Calculations on TaNb<sub>3</sub>Co<sub>2</sub>Ni<sub>2</sub> in Cm (m/n superlattice, m = 2, n = 2) with r2SCAN+rVV10 yield a density of states within about 0.4 eV of the Fermi energy of 0.827 states/eV per atom.
Calculations on Hf2O in P-3m1 with r2SCAN meta-GGA yield a density of states within about 0.4 eV of the Fermi energy of 0.225 states/eV per atom.
With r2SCAN meta-GGA, we obtain for ordered Cr<sub>2</sub>As<sub>0.5</sub>P<sub>0.5</sub> in P4/mmm (m/n superlattice, m = 1, n = 1) (remark: not the ground state) a density of states within about 0.4 eV of the Fermi energy of 0.620 states/eV per atom, a spin polarization near the Fermi level of -43.80 % and a largest atomic spin magnetic moment of 3.116 Bohr magnetons.
With DFT-LDA, we obtain for NbMoSe<sub>4</sub> in R3m (m/n superlattice, m = 1, n = 1) a density of states within about 0.4 eV of the Fermi energy of 0.410 states/eV per atom.
Calculations on ordered Ni<sub>3</sub>Si<sub>0.5</sub>Ge<sub>0.5</sub> in R-3m (m/n superlattice, m = 2, n = 2) with DFT (PBEsol) yield a density of states within about 0.4 eV of the Fermi energy of 0.655 states/eV per atom.
Calculations on Pd<sub>2</sub>B in I4/mcm with DFT-LDA yield a density of states within about 0.4 eV of the Fermi energy of 0.393 states/eV per atom.
With SCAN, we obtain for TiCo2P2 in P-3m1 (remark: doubtful: the average over energy may be far from the value at the Fermi level itself, and can even change the other way) a density of states within about 0.4 eV of the Fermi energy of 0.678 states/eV per atom.
With TPSS, we obtain for Nb2SeS in Pmm2 (2 + 2 superlattice) a density of states within about 0.4 eV of the Fermi energy of 0.668 states/eV per atom.
Calculations on FeAuGa<sub>2</sub> in Pmma with r2SCAN meta-GGA yield a density of states within about 0.4 eV of the Fermi energy of 0.493 states/eV per atom, a spin polarization near the Fermi level of -43.78 % and a largest atomic spin magnetic moment of 2.707 Bohr magnetons.
Calculations on ZrNbGa in P4/nmm with DFT (PBEsol) yield a density of states within about 0.4 eV of the Fermi energy of 0.807 states/eV per atom.
With DFT (PBEsol), we obtain for UCo<sub>2</sub>Pt<sub>2</sub>Sn in P-4m2 (m/n superlattice, m = 2, n = 2) (remark: doubtful) a density of states within about 0.4 eV of the Fermi energy of 1.395 states/eV per atom, a spin polarization near the Fermi level of -51.91 % and a largest atomic spin magnetic moment of 1.351 Bohr magnetons.
With HSE06 hybrid DFT, we obtain for AgLaPd<sub>2</sub>Al<sub>2</sub> in P-3m1 a density of states within about 0.4 eV of the Fermi energy of 0.473 states/eV per atom.
When InAs (F-43m) is measured, the shear modulus is 29.5 GPa (isotropic average of measured elastic constants) and the Young's modulus is 76 GPa (polycrystal). With vdW-DF-cx, we obtain for rock-salt InAs in Fm-3m a density of states within about 0.4 eV of the Fermi energy of 0.541 states/eV per atom, a G<sub>H</sub> of 27.87 GPa, a Hill-averaged Young's modulus of 73.52 GPa, an elastic tensor component C<sub>11</sub> of 148.4 GPa, an elastic tensor component C<sub>12</sub> of 27.19 GPa and an elastic tensor component C<sub>44</sub> of 15.58 GPa.
With r2SCAN meta-GGA, we obtain for NiPdAl in P4/mbm (m/n superlattice, m = 1, n = 1) a density of states within about 0.4 eV of the Fermi energy of 0.507 states/eV per atom.
Calculations on HfIr in P4/mmm with HSE06 hybrid DFT yield a density of states within about 0.4 eV of the Fermi energy of 0.502 states/eV per atom.
With DFT-LDA, we obtain for TaNiPt in Amm2 (m/n superlattice, m = 1, n = 1) a density of states within about 0.4 eV of the Fermi energy of 0.488 states/eV per atom.
With MS2, we obtain for Cr3Si-type Nb<sub>3</sub>Sb a density of states within about 0.4 eV of the Fermi energy of 0.726 states/eV per atom.
With r2SCAN+rVV10, we obtain for MnNiSeS in P-4m2 (m/n superlattice, m = 4, n = 4) (remark: doubtful: differences from other cells or methods may come from unequal k-meshes, smearings or other settings) a density of states within about 0.4 eV of the Fermi energy of 0.640 states/eV per atom.
Calculations on Co<sub>3</sub>Pt in P4/mmm with r2SCAN meta-GGA yield a density of states within about 0.4 eV of the Fermi energy of 0.845 states/eV per atom, a spin polarization near the Fermi level of -67.59 % and a largest atomic spin magnetic moment of 2.101 Bohr magnetons.
Calculations on Li<sub>2</sub>WS<sub>3</sub> in R-3c with DFT (PBEsol) yield a density of states within about 0.4 eV of the Fermi energy of 0.517 states/eV per atom.
With vdW-DF, we obtain for TiWRu<sub>6</sub>Al<sub>4</sub> in Pmmm (m/n superlattice, m = 1, n = 1) a density of states within about 0.4 eV of the Fermi energy of 0.488 states/eV per atom.
With DFT-LDA, we obtain for Ta<sub>2</sub>Ni<sub>3</sub> in P4/nmm a density of states within about 0.4 eV of the Fermi energy of 0.534 states/eV per atom.
With DFT-LDA, we obtain for HfZrRh<sub>2</sub>Pd<sub>2</sub>Ag<sub>2</sub> in Pmmm (m/n superlattice, m = 1, n = 1) a density of states within about 0.4 eV of the Fermi energy of 0.327 states/eV per atom.
With optB86b-vdW, we obtain for Zr4CuP in P4/mcc a density of states within about 0.4 eV of the Fermi energy of 0.929 states/eV per atom.